{"formula": "Ta2Nb2Pt", "sg": "No. 8", "case": "+3.6% uniaxial strain along [010], other dimensions held", "xc": "r²SCAN", "density of states within about 0.2 eV of the Fermi energy [states/eV per atom]": 0.779, "total energy per atom referenced to zero strain [meV atom⁻¹]": 19.12, "applied uniaxial stress (σ > 0 for tension) [GPa]": 9.425}
{"formula": "B1 strontia", "case": "+1.2% shear strain between [001] and [110]", "xc": "rigid-ion Morse (force field)", "lowest Γ-point phonon frequency excluding acoustic modes (imaginary reported as negative) [cm⁻¹]": 295.7}
{"formula": "MnAgF6", "sg": "R-3", "case": "on the lattice of ReAgF6", "xc": "OFR2", "magnetization M [μB/atom]": 0.25}
{"formula": "Ag2CuIn", "sg": "P4/mmm", "xc": "r²SCAN", "lattice constant a [Å]": 3.989, "c [Å]": 4.250, "ρ [g/cm^3]": 9.677, "average nearest-neighbour interatomic distance [Å]": 2.821}
{"formula": "SrGe2Te3", "sg": "P-3m1", "xc": "r²SCAN", "lattice constant a [Å]": 4.389, "c [Å]": 10.94, "ρ [g/cm^3]": 5.601, "average nearest-neighbour interatomic distance [Å]": 3.082}
{"formula": "PbGe2Te3", "sg": "No. 8", "case": "+1% biaxial strain in the (001) plane", "xc": "LDA", "atomic volume [Å3/atom]": 28.1}
{"formula": "Ti6Al2C", "sg": "No. 225", "xc": "WC", "density of states within about 0.2 eV of the Fermi energy [states/eV per atom]": 1.429, "DOS spin polarization near EF [%]": -17.12, "max. atomic spin moment ms [μ_B]": 0.132}
{"formula": "zirconium carbosulfide MAX phase", "case": "+1.5% biaxial strain in the (10-10) plane", "xc": "HSE06", "computed band-gap energy [eV]": 0.00, "experiment": "unstrained Zr2CS (211 MAX phase, hexagonal, P63/mmc): band gap = 0 eV (metallic, no gap)"}